{"formula": "Hf2Sn", "sg": "#139", "case": "+1.5% biaxial strain in the (001) plane", "xc": "r²SCAN", "lattice parameter along the a axis [Å]": 3.718, "lattice constant c [Å]": 9.579, "crystallographic density Dx [g/cc]": 11.93, "average distance from each atom to its closest neighbor [Å]": 3.063, "min. Sn–1NN distance [Å]": 3.063, "first-shell Sn bond distance (max.) [Å]": 3.718}
{"formula": "VS", "sg": "Pnma", "case": "+0.8% uniaxial strain along [100]", "xc": "r²SCAN", "lattice parameter along the a axis [Å]": 5.895, "cell length b [Å]": 3.202, "lattice constant c [Å]": 5.743, "crystallographic density Dx [g/cc]": 5.086, "average distance from each atom to its closest neighbor [Å]": 2.327, "min. V–1NN distance [Å]": 2.327, "expt.": "VS (Pnma): a = 5.854, b = 3.31, c = 5.825 Å (diffraction, on the paper's own axes); unstrained VS (phase not stated): density = 4.89 g/cm³ (specific gravity)"}
{"formula": "NiZnAs", "sg": "#216", "xc": "GGA-PBEsol", "lattice parameter along the a axis [Å]": 5.603, "crystallographic density Dx [g/cc]": 7.513, "average distance from each atom to its closest neighbor [Å]": 2.426}
{"formula": "BaEuCu2Se2F2", "sg": "P4mm", "case": "+1% biaxial strain in the (001) plane", "xc": "GGA-PBEsol", "lattice parameter along the a axis [Å]": 4.104, "lattice constant c [Å]": 8.728, "crystallographic density Dx [g/cc]": 6.915, "average distance from each atom to its closest neighbor [Å]": 2.500, "min. F–1NN distance [Å]": 2.474, "first-shell F bond distance (max.) [Å]": 2.902}
{"formula": "FeV2S6", "sg": "#12", "case": "+1% uniaxial strain along [010]", "xc": "r2SCAN+D3(BJ)", "lattice parameter along the a axis [Å]": 14.78, "cell length b [Å]": 3.214, "lattice constant c [Å]": 6.846, "crystallographic density Dx [g/cc]": 3.812, "average distance from each atom to its closest neighbor [Å]": 2.249, "min. V–1NN distance [Å]": 2.172}
{"formula": "C4H7BrClNS2", "sg": "#9", "case": "at 0.5 GPa", "xc": "HSE06+D3", "lattice parameter along the a axis [Å]": 14.76, "cell length b [Å]": 5.570, "lattice constant c [Å]": 12.00, "crystallographic density Dx [g/cc]": 2.020, "average distance from each atom to its closest neighbor [Å]": 1.362, "min. H–1NN distance [Å]": 1.086}
{"formula": "Y2WMoSi2C", "sg": "#8", "xc": "r²SCAN", "lattice parameter along the a axis [Å]": 11.07, "cell length b [Å]": 3.833, "lattice constant c [Å]": 7.130, "crystallographic density Dx [g/cc]": 7.094, "average distance from each atom to its closest neighbor [Å]": 2.305, "angle between the a and c axes of the conventional cell [degrees]": 125.6}
{"formula": "CdAg3", "sg": "#194", "case": "+1.5% biaxial strain in the (0001) plane", "xc": "r²SCAN", "lattice parameter along the a axis [Å]": 5.949, "lattice constant c [Å]": 4.758, "crystallographic density Dx [g/cc]": 9.931, "average distance from each atom to its closest neighbor [Å]": 2.929, "min. Ag–1NN distance [Å]": 2.925, "first-shell Ag bond distance (max.) [Å]": 3.001}
{"formula": "NbMoRuCo", "sg": "#216", "case": "+2.4% uniaxial strain along [111]", "xc": "GGA-PBEsol", "lattice parameter along the a axis [Å]": 6.087, "crystallographic density Dx [g/cc]": 10.28, "average distance from each atom to its closest neighbor [Å]": 2.571, "min. Mo–1NN distance [Å]": 2.560, "first-shell Mo bond distance (max.) [Å]": 2.873, "mean strain normal to the load axis [%]": -1.016}
{"formula": "ZrTaS2Te2", "sg": "P3m1", "xc": "r2SCAN+D3(BJ)", "lattice parameter along the a axis [Å]": 3.663, "lattice constant c [Å]": 12.77, "crystallographic density Dx [g/cc]": 6.621, "average distance from each atom to its closest neighbor [Å]": 2.627}
{"formula": "Rb2LaBiS4", "sg": "#10", "case": "at 1 GPa", "xc": "r²SCAN", "lattice parameter along the a axis [Å]": 7.283, "cell length b [Å]": 4.212, "lattice constant c [Å]": 7.984, "crystallographic density Dx [g/cc]": 4.605, "average distance from each atom to its closest neighbor [Å]": 2.976}
{"formula": "RbSc5Te8", "sg": "#12", "case": "-2% uniaxial strain along [100]", "xc": "r²SCAN", "lattice parameter along the a axis [Å]": 21.09, "cell length b [Å]": 4.200, "lattice constant c [Å]": 10.40, "crystallographic density Dx [g/cc]": 4.946, "average distance from each atom to its closest neighbor [Å]": 2.961, "min. Rb–1NN distance [Å]": 3.959, "expt.": "RbSc5Te8 (C2/m): a = 21.306, b = 4.139, c = 10.22 Å (on the paper's own axes)"}
{"formula": "YbLa2O4I", "sg": "P4/mmm", "case": "+3% biaxial strain in the (001) plane", "xc": "HSE", "lattice parameter along the a axis [Å]": 4.129, "lattice constant c [Å]": 9.525, "crystallographic density Dx [g/cc]": 6.564, "average distance from each atom to its closest neighbor [Å]": 2.500, "min. I–1NN distance [Å]": 3.814, "first-shell I bond distance (max.) [Å]": 4.129}
{"formula": "Y4SiO8", "sg": "#12", "case": "at 6 GPa", "xc": "r²SCAN", "lattice parameter along the a axis [Å]": 13.52, "cell length b [Å]": 3.289, "lattice constant c [Å]": 9.718, "crystallographic density Dx [g/cc]": 4.970, "average distance from each atom to its closest neighbor [Å]": 2.008, "min. Y–1NN distance [Å]": 2.104}
{"formula": "CrV2CN2", "sg": "#69", "case": "-0.5% biaxial strain in the (001) plane", "xc": "GGA-PBEsol", "lattice parameter along the a axis [Å]": 4.044, "cell length b [Å]": 4.047, "lattice constant c [Å]": 12.38, "crystallographic density Dx [g/cc]": 6.353, "average distance from each atom to its closest neighbor [Å]": 1.973, "min. V–1NN distance [Å]": 1.919}
{"formula": "MgYPd4SnPb", "sg": "#12", "case": "at 10 GPa", "xc": "r²SCAN", "lattice parameter along the a axis [Å]": 15.31, "cell length b [Å]": 4.581, "lattice constant c [Å]": 7.978, "crystallographic density Dx [g/cc]": 10.42, "average distance from each atom to its closest neighbor [Å]": 2.721, "min. Pd–1NN distance [Å]": 2.611}
{"formula": "Ba2VMoO6", "sg": "#225", "case": "at 10 GPa", "xc": "GGA-PBEsol", "lattice parameter along the a axis [Å]": 7.786, "crystallographic density Dx [g/cc]": 7.283, "average distance from each atom to its closest neighbor [Å]": 2.094, "average of the 6 shortest interatomic distances from the V site [Å]": 1.924}
{"formula": "K2UF6", "sg": "P-62m", "xc": "GGA-PBEsol", "lattice parameter along the a axis [Å]": 6.545, "lattice constant c [Å]": 3.685, "crystallographic density Dx [g/cc]": 5.227, "average distance from each atom to its closest neighbor [Å]": 2.366, "expt.": "a = 6.54, c = 3.76 Å (β1, hexagonal, X-ray diffraction), density = 5.1 g/cm³ (β1, hexagonal, X-ray diffraction)"}
{"formula": "Cs6OSe2", "sg": "#164", "xc": "HSE", "lattice parameter along the a axis [Å]": 8.083, "lattice constant c [Å]": 6.248, "crystallographic density Dx [g/cc]": 4.563, "average distance from each atom to its closest neighbor [Å]": 3.033, "min. Cs–1NN distance [Å]": 2.845, "first-shell Cs bond distance (max.) [Å]": 2.845}
{"formula": "C2N2Te3", "sg": "#62", "case": "+1.2% biaxial strain in the (100) plane", "xc": "r2SCAN+D3(BJ)", "lattice parameter along the a axis [Å]": 10.12, "cell length b [Å]": 14.83, "lattice constant c [Å]": 4.839, "crystallographic density Dx [g/cc]": 3.978, "average distance from each atom to its closest neighbor [Å]": 1.643, "min. Te–1NN distance [Å]": 2.059}
{"formula": "PuSb", "sg": "#225", "xc": "GGA-PBEsol", "lattice parameter along the a axis [Å]": 6.134, "crystallographic density Dx [g/cc]": 10.53, "average distance from each atom to its closest neighbor [Å]": 3.067, "expt.": "a = 6.24 Å (300 K), density = 9.86 g/cm³ (fcc)"}
{"formula": "AlB2-type TaB2", "sg": "P6/mmm", "case": "+3.6% uniaxial strain along [11-20]", "xc": "r²SCAN", "lattice parameter along the a axis [Å]": 3.112, "lattice constant c [Å]": 3.265, "crystallographic density Dx [g/cc]": 12.05, "average distance from each atom to its closest neighbor [Å]": 1.985, "min. Ta–1NN distance [Å]": 2.418, "first-shell Ta bond distance (max.) [Å]": 2.452, "expt.": "unstrained TaB2 (AlB2 type, P6/mmm): a = 3.088 Å (X-ray diffraction); unstrained TaB2 (P6/mmm): density = 12.38 g/cm³"}
{"formula": "Cs2AlGaC4O12", "sg": "#2", "case": "-2% uniaxial strain along [100]", "xc": "r²SCAN", "lattice parameter along the a axis [Å]": 4.658, "cell length b [Å]": 7.412, "lattice constant c [Å]": 8.263, "crystallographic density Dx [g/cc]": 3.762, "average distance from each atom to its closest neighbor [Å]": 1.521, "min. Cs–1NN distance [Å]": 2.986}
{"formula": "UNCl", "sg": "#129", "case": "+3% uniaxial strain along [001]", "xc": "GGA-PBEsol", "lattice parameter along the a axis [Å]": 3.792, "lattice constant c [Å]": 7.179, "crystallographic density Dx [g/cc]": 9.248, "average distance from each atom to its closest neighbor [Å]": 2.502, "min. Cl–1NN distance [Å]": 3.059, "first-shell Cl bond distance (max.) [Å]": 3.383, "expt.": "unstrained UNCl (P4/nmm): a = 3.979, c = 6.811 Å"}
{"formula": "HfTaSe4", "sg": "#12", "xc": "r2SCAN+rVV10", "lattice parameter along the a axis [Å]": 13.96, "cell length b [Å]": 3.604, "lattice constant c [Å]": 6.274, "crystallographic density Dx [g/cc]": 7.935, "average distance from each atom to its closest neighbor [Å]": 2.613, "angle between the a and c axes of the conventional cell [degrees]": 116.5}
{"formula": "Ga5H9", "sg": "#107", "case": "at 1 GPa", "xc": "HSE06+D3", "lattice parameter along the a axis [Å]": 8.476, "crystallographic density Dx [g/cc]": 2.803, "average distance from each atom to its closest neighbor [Å]": 1.592, "min. Ga–1NN distance [Å]": 1.511, "first-shell Ga bond distance (max.) [Å]": 1.527}
{"formula": "C12H36Br2P4Tc", "sg": "I-42m", "case": "at 1 GPa", "xc": "rVV10", "lattice parameter along the a axis [Å]": 9.212, "lattice constant c [Å]": 11.67, "crystallographic density Dx [g/cc]": 1.885, "average distance from each atom to its closest neighbor [Å]": 1.230, "min. H–1NN distance [Å]": 1.092, "first-shell H bond distance (max.) [Å]": 1.099, "expt.": "C12H36Br2P4Tc (I-42m) at ambient pressure: a = 9.477, c = 12.123 Å (150 K, X-ray diffraction)"}
{"formula": "Nb8Sn3AuC4", "sg": "#44", "case": "at 6 GPa", "xc": "r²SCAN", "lattice parameter along the a axis [Å]": 3.186, "cell length b [Å]": 27.70, "lattice constant c [Å]": 5.503, "crystallographic density Dx [g/cc]": 9.193, "average distance from each atom to its closest neighbor [Å]": 2.358, "min. C–1NN distance [Å]": 2.156}
{"formula": "IrNiCu2", "sg": "C2/m", "case": "-2% biaxial strain in the (100) plane", "xc": "r²SCAN", "lattice parameter along the a axis [Å]": 8.730, "cell length b [Å]": 2.515, "lattice constant c [Å]": 4.346, "crystallographic density Dx [g/cc]": 13.40, "average distance from each atom to its closest neighbor [Å]": 2.492, "min. Ni–1NN distance [Å]": 2.510}
{"formula": "ordered In2Se0.5S0.5", "sg": "#166", "case": "at 1 GPa", "xc": "r²SCAN", "lattice parameter along the a axis [Å]": 3.972, "lattice constant c [Å]": 67.72, "crystallographic density Dx [g/cc]": 6.141, "average distance from each atom to its closest neighbor [Å]": 2.852, "min. In–1NN distance [Å]": 2.758, "first-shell In bond distance (max.) [Å]": 3.214}
{"formula": "KIn2TiCl6", "sg": "#146", "xc": "GGA-PBEsol", "lattice parameter along the a axis [Å]": 7.445, "lattice constant c [Å]": 17.99, "crystallographic density Dx [g/cc]": 3.054, "average distance from each atom to its closest neighbor [Å]": 2.599}
{"formula": "Kr", "sg": "#194", "xc": "HSE06+D3", "lattice parameter along the a axis [Å]": 4.285, "lattice constant c [Å]": 6.994, "crystallographic density Dx [g/cc]": 2.502, "average distance from each atom to its closest neighbor [Å]": 4.284, "shortest Kr–X distance (X any atom) [Å]": 4.284, "expt.": "Kr (P63/mmc): a = 4 Å (film, 26 K); Kr (solid, Fm-3m): density = 3000 kg/m³ (solid at low temperature)"}